Calculated properties

At the GFN1-xTB (tight binding) level, Ti<sub>5</sub>NbN<sub>6</sub> (P-3m1) shows a bulk modulus of 237 GPa. At the Stillinger-Weber (force field) level, CdZn3S2Te2 (Cmm2) shows a bulk modulus of 74 GPa. According to SevenNet-l3i5 (machine-learned potential), Al<sub>2</sub>Ga<sub>4</sub>PN<sub>5</sub> (P1) has a bulk modulus of 141 GPa. At the MACE-MPA-0+D3(BJ) (machine-learned potential) level, lutetium oxide (Lu<sub>2</sub>O<sub>3</sub>) (R-3c) shows a bulk modulus of 165 GPa. When Lu2O3 (Ia-3) is measured, the bulk modulus is 161 GPa (powder, sonic resonance). According to LDA, ZrTiS<sub>2</sub>Se<sub>2</sub> (P-3m1) has a bulk modulus of 50 GPa. At the PBEsol level, CsBa<sub>3</sub> (Fm-3m) shows a bulk modulus of 6 GPa. At the PET-MAD-S 1.6 (machine-learned potential) level, Mg<sub>4</sub>SnGeSi<sub>2</sub>N<sub>8</sub> (P1) shows a bulk modulus of 156 GPa. According to MACE-MPA-0 (machine-learned potential), Zn<sub>2</sub>SiGeP<sub>4</sub> (I-4) has a bulk modulus of 84 GPa. According to PBEsol, TiNbRu<sub>4</sub>Al<sub>2</sub> (R-3m) has a bulk modulus of 238 GPa. According to PBEsol+D3, MgCdGe<sub>2</sub>P<sub>4</sub> (I-4) has a bulk modulus of 75 GPa. At the PBEsol level, ordered GaAs<sub>0.2</sub>Sb<sub>0.8</sub> (I-4) shows a bulk modulus of 52 GPa. According to PET-OMat-S (machine-learned potential), Pb<sub>3</sub>SiSn<sub>4</sub> (Cm) has a bulk modulus of 32 GPa. According to SevenNet-l3i5 (machine-learned potential), CoAgAl4 (R-3m) has a bulk modulus of 102 GPa. At the PET-OMAD-S (machine-learned potential) level, Hg2Zn3S4Se (Imm2) shows a bulk modulus of 66 GPa. According to PBEsol, CaSnTe<sub>2</sub> (P4/mmm) has a bulk modulus of 44 GPa. According to EAM (force field), TaTiMo<sub>10</sub> (I4/mmm) has a bulk modulus of 242 GPa. At the MACE-MPA-0 (machine-learned potential) level, Li<sub>4</sub>C<sub>2</sub>SO<sub>5</sub> (C2) shows a bulk modulus of 37 GPa. According to PET-MAD-S 1.6+D3(BJ) (machine-learned potential), CaMg<sub>3</sub>Cl<sub>8</sub> (C2/m) has a bulk modulus of 24 GPa. At the PET-MAD-S 1.6+D3(BJ) (machine-learned potential) level, Sr2CaF6 (P-3m1) shows a bulk modulus of 78 GPa. According to PBEsol, ordered Ta<sub>0.5</sub>Nb<sub>0.5</sub>P (Imm2) has a bulk modulus of 211 GPa. At the PBEsol level, Cs<sub>2</sub>CdSeSO<sub>6</sub> (R3m) shows a bulk modulus of 39 GPa. At the PBE level, Si<sub>2</sub>GeC (P-4m2) shows a bulk modulus of 115 GPa. According to PBE, BaSeS (Cc) has a bulk modulus of 33 GPa. According to PET-OMat-S+D3(BJ) (machine-learned potential), CsRb3WSeO6 (P3) has a bulk modulus of 21 GPa. According to MACE-MPA-0 (machine-learned potential), ZrTi<sub>2</sub>TaSi<sub>8</sub> (Pmm2) has a bulk modulus of 153 GPa. At the MACE-MPA-0+D3(BJ) (machine-learned potential) level, ordered Sb<sub>2</sub>S<sub>1.5</sub>Te<sub>1.5</sub> (Cm) shows a bulk modulus of 34 GPa. According to PET-OMat-S (machine-learned potential), galena (lead sulfide) has a bulk modulus of 49 GPa. In the lab, it shows a bulk modulus of 51 GPa (alpha, rock salt (B1), angle-dispersive powder XRD in DAC). According to PBE+D3(BJ), HfPtSSe<sub>3</sub> (Cm) has a bulk modulus of 44 GPa. At the PBEsol level, Na<sub>3</sub>P<sub>2</sub>NO<sub>6</sub> (Imm2) shows a bulk modulus of 23 GPa. At the PET-MAD-S 1.6 (machine-learned potential) level, W<sub>2</sub>MoSiGe<sub>5</sub> (C2) shows a bulk modulus of 173 GPa. At the SevenNet-0 (machine-learned potential) level, Ba3SrIn4O10 (P1) shows a bulk modulus of 93 GPa. According to MACE-MPA-0 (machine-learned potential), RuCoAl (I4mm) has a bulk modulus of 153 GPa.